Calculated properties

We ran r²SCAN on rhombohedral Cd2AsCl (space group R-3m) and found that its volume is 23.7 Å³ per atom. When rhombohedral Ti2NbTa2C5 (space group R3m) (-1.5% biaxial strain parallel to (0001)) is calculated with r²SCAN, the density of states within about 0.2 eV of the Fermi level is 0.276 states/eV per atom. When perovskite-type YRh3B (+3% biaxial strain parallel to (110)) is calculated with r²SCAN, the volume is 15.1 Å³ per atom. When unstrained YRh3B (Pm-3m) is measured, the volume is 14.44 Å³/atom (diffraction). We ran GGA-PBE on cubic TiMoCoPt (space group F-43m) (remark: not the ground state) and found that its energy of formation is -0.24 eV per atom.